As measured, unstrained SiO2 (P3221) has a volume of 12.56 Å³/atom (298 K, diffraction). At the BKS (force field) level, α-quartz SiO2 (space group P3121) (+3.6% uniaxial strain along [0001]) shows a volume per atom of 13 A^3/atom.
Experiment gives ScCu (Pm-3m) a volume of 17.26 Å³/atom (diffraction). According to AM05, B2 ScCu (space group Pm-3m) has a volume per atom of 16 A^3/atom.
Experiment gives unstrained SiC (F-43m) a volume of 10.35 Å³/atom (diffraction). According to PET-OMat-S (machine-learned potential), zinc-blende SiC (+1% uniaxial strain along [110]) has a volume per atom of 11 A^3/atom.
According to PBEsol, D022 Al3V (space group I4/mmm, no. 139) (+2% biaxial strain in the (001) plane) has a volume per atom of 15 A^3/atom.
In experiments on BP (F-43m), the volume is 11.77 Å³/atom (diffraction). According to PBEsol, c-BP has a volume per atom of 12 A^3/atom.
At the MACE-MPA-0 (machine-learned potential) level, hexagonal SnInAu2 (space group P-6m2, no. 187) shows a volume per atom of 24 A^3/atom.
Experimentally, BeF2 (P3121) has a volume of 11.21 Å³/atom (100 K, diffraction). According to SevenNet-0 (machine-learned potential), alpha-quartz BeF2 has a volume per atom of 12 A^3/atom.
According to PBE, rock-salt CaSe has a volume per atom of 27 A^3/atom.
In experiments on YSe (Fm-3m), the volume is 23.19 Å³/atom (diffraction). At the r2SCAN+rVV10 level, rock-salt YSe (space group Fm-3m, no. 225) shows a volume per atom of 24 A^3/atom.
Experiment gives MgO (Fm-3m) at ambient pressure a volume of 9.34 Å³/atom (300 K, diffraction). At the rigid-ion Morse (force field) level, B1 MgO (at 3 GPa) shows a volume per atom of 9 A^3/atom.
Measurements on unstrained AgMg (Pm-3m) find a volume of 17.64 Å³/atom (diffraction). At the r2SCAN level, B2 AgMg (+0.8% biaxial strain in the (110) plane) shows a volume per atom of 18 A^3/atom.
According to PBEsol, tetragonal Au2Lu (space group I4/mmm, no. 139) has a volume per atom of 19 A^3/atom.
Measurements on SrF2 (Fm-3m) find a volume of 15.54 Å³/atom (diffraction). According to PBEsol, cubic SrF2 (space group Fm-3m) has a volume per atom of 16 A^3/atom.
At the LDA level, trigonal Al2HgC2 (space group P-3m1, no. 164) shows a volume per atom of 13 A^3/atom.
Measurements on RuHf (Pm-3m) find a volume of 16.77 Å³/atom (diffraction). At the PET-OMat-S (machine-learned potential) level, CsCl-type RuHf shows a volume per atom of 17 A^3/atom.
According to PBEsol, trigonal CdBeSSe (space group P3m1, no. 156) has a volume per atom of 21 A^3/atom.
Measurements on CdTe (F-43m) find a volume of 34.01 Å³/atom (diffraction). At the MACE-MPA-0 (machine-learned potential) level, CdTe (space group P63/mmc) shows a volume per atom of 29 A^3/atom.
At the PBEsol level, cubic Cs2TeI6 (space group Fm-3m, no. 225) (at 2 GPa) shows a volume per atom of 39 A^3/atom.
According to PET-OMAD-S (machine-learned potential), tetragonal TaHfC2 (space group P4/mmm, no. 123) has a volume per atom of 12 A^3/atom.
At the PBE level, AuCd-type PtMo shows a volume per atom of 15 A^3/atom.
Measurements on Pd (Fm-3m) find a volume of 14.75 Å³/atom (diffraction). According to PET-OMat-S (machine-learned potential), face-centered cubic Pd has a volume per atom of 15 A^3/atom.
Experimentally, CaMg2Sb2 (P-3m1) has a volume of 28.51 Å³/atom (diffraction). According to PET-OMat-S (machine-learned potential), CaMg2Sb2 (space group P-3m1) has a volume per atom of 29 A^3/atom.
Measurements on NaScO2 (R-3m) at ambient pressure find a volume of 11.77 Å³/atom (diffraction). According to PET-OMat-S (machine-learned potential), O3-NaScO2 (space group R-3m) (at 2 GPa) has a volume per atom of 12 A^3/atom.
According to PBE, TiW2CN2 (space group P-6m2) has a volume per atom of 10 A^3/atom.
According to r2SCAN, rhombohedral NbZrC (space group R3m, no. 160) has a volume per atom of 16 A^3/atom.
In the lab, Ag2O (Pn-3m) at ambient pressure shows a volume of 17.98 Å³/atom (diffraction). According to SevenNet-0 (machine-learned potential), cubic Ag2O (space group Pn-3m, no. 224) (at 3 GPa) has a volume per atom of 18 A^3/atom.
Measurements on unstrained La (Fm-3m) find a volume of 37.30 Å³/atom (diffraction). According to r2SCAN, face-centered cubic La (+2% biaxial strain in the (001) plane) has a volume per atom of 37 A^3/atom.
Measurements on Ca (Fm-3m) find a volume of 43.34 Å³/atom (diffraction). According to PBEsol, fcc Ca (space group Fm-3m) has a volume per atom of 41 A^3/atom.
At the PET-OMat-S (machine-learned potential) level, tetragonal CoNiSi2 (space group P4/mmm, no. 123) shows a volume per atom of 11 A^3/atom.
At the r2SCAN level, rhombohedral MgGeP2 (space group R-3m, no. 166) shows a volume per atom of 18 A^3/atom.
In the lab, SnO2 (P42/mnm) shows a volume of 11.97 Å³/atom (diffraction). At the PBEsol level, monoclinic SnO2 (space group Cc, no. 9) shows a volume per atom of 22 A^3/atom.
Experimentally, NiAl (Pm-3m) has a volume of 11.96 Å³/atom (diffraction). According to PBE, B2 NiAl (space group Pm-3m) has a volume per atom of 12 A^3/atom.